DFT results

orthorhombic La$_2$Cu$_9$In$_3$ (Pnnm)
functional: r²SCAN
shear modulus: 42 GPa
Young's modulus: 110 GPa

trigonal ordered Mg$_{0.5}$Cd$_{0.5}$Te (P3m1)
functional: r2SCAN+rVV10
shear modulus: 13 GPa
Young's modulus: 35 GPa

trigonal Cu$_{15}$Te$_8$ (P3m1)
functional: r2SCAN+rVV10
shear modulus: 27 GPa
Young's modulus: 71 GPa

NaBaAlH6 (P21/c)
functional: r²SCAN
shear modulus: 18 GPa
Young's modulus: 45 GPa

orthorhombic In$_2$VO$_5$ (Pna2$_1$)
functional: r2SCAN+U
shear modulus: 82 GPa
Young's modulus: 213 GPa

Mg2Al2Ti5O15 (C2/m)
functional: r²SCAN
shear modulus: 80 GPa
Young's modulus: 210 GPa

chalcopyrite MgSnAs$_2$
functional: r2SCAN+rVV10
shear modulus: 25 GPa
Young's modulus: 64 GPa

layered α-LiAlO$_2$
functional: r2SCAN+rVV10
shear modulus: 119 GPa
Young's modulus: 286 GPa

cubic Sc$_2$N (Fd$\bar{3}$m)
functional: r²SCAN
shear modulus: 66 GPa
Young's modulus: 165 GPa

LiCu2 (Fd-3m)
functional: r2SCAN+rVV10
shear modulus: 42 GPa
Young's modulus: 108 GPa

monoclinic Ta$_6$W$_3$Ru (P2$_1$/m)
functional: r²SCAN
shear modulus: 88 GPa
Young's modulus: 236 GPa

tetragonal Mg$_2$TiO$_4$
functional: r²SCAN
shear modulus: 79 GPa
Young's modulus: 203 GPa

orthorhombic ScMoO$_4$ (Pbcn)
functional: r2SCAN+U
shear modulus: 85 GPa
Young's modulus: 221 GPa

tetragonal Y$_3$Fe$_4$GaO$_{12}$ (I$\bar{4}$2d)
functional: r2SCAN+U
shear modulus: 79 GPa
Young's modulus: 205 GPa

tetragonal MnCo$_2$Ga$_4$ (P4/mmm)
functional: r²SCAN
shear modulus: 66 GPa
Young's modulus: 165 GPa

Sc7Ge2Te2 (Imm2)
functional: r2SCAN+rVV10
shear modulus: 44 GPa
Young's modulus: 111 GPa

triclinic Rb$_2$Fe$_2$TiMo$_6$O$_{24}$ (P$\bar{1}$)
functional: r2SCAN+U
shear modulus: 17 GPa
Young's modulus: 42 GPa

hexagonal TiCoGa (P$\bar{6}$2m)
functional: r²SCAN
shear modulus: 76 GPa
Young's modulus: 196 GPa

rhombohedral NiCN$_2$ (R$\bar{3}$m)
functional: r2SCAN+rVV10
shear modulus: 45 GPa
Young's modulus: 122 GPa

rhombohedral Hf$_4$CN$_3$ (R$\bar{3}$m)
functional: r2SCAN+rVV10
shear modulus: 184 GPa
Young's modulus: 452 GPa

monoclinic Tl$_2$PbHfSe$_4$ (C2/c)
functional: r2SCAN+rVV10
shear modulus: 24 GPa
Young's modulus: 61 GPa

MnTlTeO₆ (P312, No. 149)
functional: r²SCAN
shear modulus: 46 GPa
Young's modulus: 118 GPa

monoclinic Sc$_5$O$_2$ (C2/c)
functional: r²SCAN
shear modulus: 64 GPa
Young's modulus: 160 GPa

cubic Cu$_5$Zn$_8$ (I$\bar{4}$3m)
functional: GGA-PBEsol
shear modulus: 71 GPa
Young's modulus: 179 GPa
measured: Cu5Zn8 (I-43m): Young's modulus = 186.8 GPa (polycrystal, film, nanoindentation)